Q: What does r2SCAN+rVV10 give for H adsorbed on clean Al(100), coverage 9.4 nm⁻² (in-plane supercell area: 1.27 nm2)?
A: The average Bader charge on added H atoms coordinated to 2 Al is -0.85 e and the mean H-Al bond distance for added H coordinated to 2 Al is 1.746 Å.

Task: estimate the RPBE ΔSCF on r2SCAN+rVV10 geometries result for a C atom (in CO; bonded to O, and to Ru of the surface) of reacted W(CO)6 (split into C5O5W (on Ru) and CO (on Ru)) on Ru(0001)-(2×2) with 0.25 ML of O in hcp sites (0.99 nm⁻² coverage) (remark: its lab check passed, but had no case like this; other products may be lower).
Answer: C 1s core-level binding energy relative to E$_{F}$ (calibrated against one experimental peak) 285.47 eV

Q: What does HSE06 ΔSCF on r2SCAN+rVV10 geometries give for a Cl atom (bonded to Ta; accepting an H bond from N; one of 5 alike) of intact adsorbed TaCl5 on amorphous Si$_{3}$N$_{4}$ with NH$_{2}$ and NH surface densities of 4.3 and 4.3 nm⁻², respectively (0.86 nm⁻² coverage) (remark: not checked against measurements; one small patch, and a learned potential made the glass; the surface is metastable, as it has a lower form; a bond of the surface opens)?
A: The Cl 2p3/2 XPS chemical shift with respect to the Cl atom of gas-phase TaCl$_{5}$ that is bound to Ta and lies 2.32 Å from its non-hydrogen neighbour is -3.00 eV.

Task: estimate the transition-state theory on rev-vdW-DF2//r2SCAN+rVV10 (no better than guessing on published processes) result for the initial uptake of (cyclopentadienyl)tris(dimethylamido)hafnium after the inhibitor iodoethane (100 Pa; a layer with a one-molecule gap in each cell wherever it stays) on clean Ru(0001) surface versus an a-HfO$_{2}$ surface with 6.7 OH groups per nm² (at 10 Pa precursor) (remark: this method missed its lab check on sticking probabilities; first steps on ideal surfaces, not a film's selectivity; one patch of a glass that a learned potential made; this approach missed its lab check on selectivity; uptake on Ru(0001) may be too high).
Answer: log10 uptake rate on Ru(0001) minus log10 uptake rate on HfO$_{2}$ at 150 °C -0.2, log10 uptake rate on Ru(0001) minus log10 uptake rate on HfO$_{2}$ at 250 °C -1.9 and log10 uptake rate on Ru(0001) minus log10 uptake rate on HfO$_{2}$ at 350 °C -3.0

Q: What does HSE06 give for an In monovacancy in InP (charge 0, spin 1/2, about Cs symmetry, nucleus: P with 4 In at 2.55 to 2.59 Å, 2.59 Å from the atom with the most spin) (remark: a lower, rearranged state exists; the state is in doubt; the isotropic part lacks core polarization)?
A: The smallest-magnitude principal value of the ³¹P hyperfine tensor is 138 MHz, the ³¹P A-tensor principal component of second-largest magnitude is 140 MHz and the strongest principal phosphorus-31 hyperfine coupling is 192 MHz.

Task: estimate the LAK on r2SCAN geometries result for a Ga atom (bonded to 4 O; to 5 O without the defect; 2.31 Å from the defect) at an O vacancy (charge +2; the missing O was bonded to 2 In, 1 Ga and 1 Zn; nearest metals Zn at 2.0 Å, In at 2.2 Å, Ga at 2.3 Å, In at 2.6 Å and Zn at 3.1 Å) in a-In–Ga–Zn–O with cation ratio In:Ga:Zn = 4:2:3 (remark: such values missed their lab check; a learned potential made the glass).
Answer: C_Q(⁷¹Ga) -13.5 MHz

Task: estimate the rev-vdW-DF2//r2SCAN+rVV10 result for an inhibitor layer of 2,2,6,6-tetramethyl-3,5-heptanedione (enol) (bound by Hthd → C11H19O2* + ½ H2) on W(110) (clean surface) (1.48 nm² periodic slab model) (remark: r2SCAN+rVV10 missed its lab check on layers' densities and losses; this form may be reached only by further steps).
Answer: areal density at saturation (limit: no sites left, or further molecules bound more than 2.0 eV less strongly than the first) 1.3 molecules per nm²

Q: What does rev-vdW-DF2 give for the dissociation of adsorbed CH$_{3}$CH$_{2}$CH$_{2}$CH$_{3}$ into adsorbed CH$_{3}$CH$_{2}$CH$_{2}$CH$_{2}$ and H on the Al/Rh-terminated RhAl(110) surface (remark: this method missed its lab check)?
A: The intrinsic activation energy of the surface step, from the adsorbed reactant is 0.86 eV and the energy of the activated complex relative to the reactant in the gas phase is 0.36 eV.

Q: What does r2SCAN give for a Ga atom (bonded to 4 O; 3.79 Å from the defect) at an O vacancy (charge +2; the missing O was bonded to 2 Ga; nearest metals Ga at 2.4 Å, Ga at 2.7 Å, Ga at 3.0 Å, Ga at 3.3 Å and Ga at 3.5 Å) in a-Ga$_{2}$O$_{3}$ (remark: such values missed their lab check; a learned potential made the glass)?
A: The C_Q(⁷¹Ga) is 19.8 MHz and the quadrupolar asymmetry parameter η$_{Q}$ is 0.84.

Task: estimate the HSE06 on r2SCAN geometries result for an O atom (bonded to 2 In and 2 Zn; 3.35 Å from the defect) at interstitial H (charge +1; as a hydroxyl; nearest metals Zn at 2.3 Å, Ga at 2.4 Å, Zn at 2.7 Å, In at 2.8 Å and Ga at 2.9 Å) in a-In–Ga–Zn–O with cation ratio In:Ga:Zn = 3:1:2 (remark: such values missed their lab check; a learned potential made the glass).
Answer: C_Q(¹⁷O) -2.71 MHz

Task: estimate the r2SCAN ΔSCF on r2SCAN+rVV10 geometries result for a surface Hf atom (bonded to 5 O and N, and to O of the adsorbate; 1.2 Å below the adsorbate-free surface's top heavy atom; one of 2 alike) beside reacted acetylacetone (enol) (split into C5H7O2 (on Hf) and H (on N)) on aminated m-HfO$_{2}$(001) with 3.8 bridging NH$_{2}$/nm² and 3.8 bridging OH/nm² (0.95 nm⁻² coverage) (remark: its lab check passed, but had no case like this; the surface is metastable, as it has a lower form; its calibration, in a metal, may not carry over; other products may be lower; less sure for a transition metal in a compound).
Answer: Hf 4f7/2 binding energy (referenced to the vacuum level of the adsorbate-free surface, calibrated to one measured line) 20.71 eV

Q: What does r2SCAN molecular dynamics give for the recoil ejection of F from the surface of initially clean TiN(100) with 22.4 F atoms added per nm² (PKA: outermost F with 1 F–Ti bond to the surface, direction: outward normal, cell: 0.71 nm², temperature: 0 K) (remark: not checked against measurements; from the kinematics of one elastic head-on hit from behind, so not a sputtering threshold)?
A: The min. He ion impact energy for threshold recoil is 10.0 eV, the min. Ne ion impact energy for threshold recoil is 5.78 eV, the min. Ar ion impact energy for threshold recoil is 6.61 eV, the min. Kr ion impact energy for threshold recoil is 9.58 eV, the min. Xe ion impact energy for threshold recoil is 13.1 eV and the electron beam energy at the knock-on threshold is 47.7 keV.

Q: What does HSE06 on r2SCAN+rVV10 geometries give for antipolar orthorhombic (Pbca) Hf0.5Zr0.5O2 with Ga on 18.8% of the cation sites and compensating vacancies on 4.69% of the O sites (stress-free, one quasi-random Hf13Zr13Ga6O61 cell) (remark: not checked against measurements)?
A: The energy relative to the polar orthorhombic Pca2_1 phase is -2.5 meV per formula unit.

Q: What does TASK give for a C dangling bond back-bonded to three Si atoms near the interface of SiO$_{2}$ on the polar (0001) and (000-1) faces of 4H-SiC (interface 2 (SiO$_{2}$ on the carbon face, (000-1), of 4H-SiC), 1.0 Å into the 4H-SiC) (remark: one site in one model; shallow levels aren't counted)?
A: The thermodynamically stable charge state with E$_{F}$ at the 4H-SiC valence band maximum is 0.00 e and the defect charge state with the Fermi level at the conduction band edge of 4H-SiC is -1 e.

Task: estimate the rev-vdW-DF2 result for Ir(CH$_{2}$CHCH$_{2}$)$_{3}$* dissociation into Ir(CH$_{2}$CHCH$_{2}$)$_{2}$* and CH$_{2}$CHCH$_{2}$* on Ir(111) (remark: this method missed its lab check; only an estimate, as no saddle converged).
Answer: intrinsic activation energy of the surface step, from the adsorbed reactant 0.15 eV and energy of the activated complex relative to the reactant in the gas phase -1.21 eV

Q: What does r2SCAN ΔSCF on r2SCAN+rVV10 geometries give for a C atom (in C2H6Al; bonded to 3 H and Al) of reacted AlMe2Cl (split into C2H6Al (on Al and O) and Cl (on Al)) on clean amorphous Al$_{2}$O$_{3}$ (0.90 nm⁻² coverage) (remark: not checked against measurements; one small patch, and a learned potential made the glass; other products may be lower)?
A: The C 1s binding energy shift relative to C bonded to 3 H and Al in gas-phase AlMe2Cl is -0.32 eV, the initial-state part of the C 1s shift (relative to C bonded to 3 H and Al in gaseous AlMe2Cl) is 0.39 eV and the final-state (screening) part of the C 1s shift (relative to C bonded to 3 H and Al in gaseous AlMe2Cl) is -0.71 eV.

Q: What does rev-vdW-DF2 give for the dissociation of adsorbed CH$_{3}$CHCH into adsorbed CH$_{2}$CHCH and H on Cu(111) (remark: not checked against measurements)?
A: The ΔE$_{rxn}$ (species adsorbed separately) is 0.47 eV.

Task: estimate the r2SCAN+rVV10 result for fluorine adatom on the clean AlN (10-10) surface (adsorbate density 1.08 nm^-2) (remark: not checked against measurements).
Answer: E$_{slab}$+ads − E$_{slab}$ − E$_{ads}$,free -4.81 eV and adsorption energy E$_{ads}$, with ½ E(F$_{2}$) as the adsorbate reference -3.95 eV

Task: estimate the rev-vdW-DF2 result for the reaction CH2OH* → CHOH* + H* on Pt(111) (remark: this method missed its lab check).
Answer: intrinsic activation energy of the surface step, from the adsorbed reactant 0.54 eV

Task: estimate the r2SCAN+rVV10//rev-vdW-DF2 result for solid Ga(dmae)2Cl (molecular crystal, space group Pna21, 4 formula units per primitive cell, an ordered model of a disordered crystal) (remark: the same calculation in rev-vdW-DF2 missed its lab check on differences between like compounds; melting and decomposition are ignored).
Answer: decadic logarithm of the saturation pressure p$_{sat}$ in Pa at 25 °C -3.1, decadic logarithm of the saturation pressure p$_{sat}$ in Pa at 75 °C -0.4, decadic logarithm of the saturation pressure p$_{sat}$ in Pa at 125 °C 1.6, decadic logarithm of the saturation pressure p$_{sat}$ in Pa at 175 °C 3.2 and T$_{sub}$ at a vapor pressure of 1 Torr 413 K

Measurements on YIn3 (Pm-3m) find a = 4.592 Å (experimental value quoted from Havinga et al. 1970).
Task: estimate the RPBE result for AuCu3-type YIn$_{3}$.
Answer: lattice parameter a 4.7098 Å

Task: estimate the ωB97X-D3(BJ) result for an intermediate of the gas-phase ligand exchange TaCl5 + Al(N(CH3)2)3 → Ta(N(CH3)2)Cl4 + Al(N(CH3)2)2Cl (S = 0, new bonds formed and old bonds not yet broken).
Answer: Al-Cl bond distance (bond that forms during the reaction) 2.28 Å and Mayer bond order (MBO) of the Al–Cl bond created during the reaction 0.63

Task: estimate the DD-PBE0 result for an O-O dimer formed by self-trapped holes (peroxide, defect charge +2) in a-InGaZnO$_{4}$ at a reduced mass density of 5.24 g/cm³ (on atoms at most a few Å from an O site at the VB maximum, starting bond distances to Zn/Zn/In = 1.83/1.90/2.11 Å, E$_{C}$ − E$_{F}$ = 0, ref. perfect film) (remark: a learned potential made the glass; not checked against measurements, and a related check on crystals missed; one site in one model).
Answer: ΔE$_{f}$ (charge +2) 5.35 eV

Task: estimate the ωB97M-V//ωB97X-D3(BJ) result for gaseous YO(OH) (name: hydroxooxoyttrium).
Answer: weight of Y-centered 5s orbitals in the relaxed anion's excess-electron orbital 60 %, weight of Y-centered 4d orbitals in the relaxed anion's excess-electron orbital 6 %, contribution from outside the free atoms' occupied shells to the extra electron's orbital in the optimised anion 31 % and root-mean-square radius of the excess electron's orbital at the optimized anion geometry 2.8 Å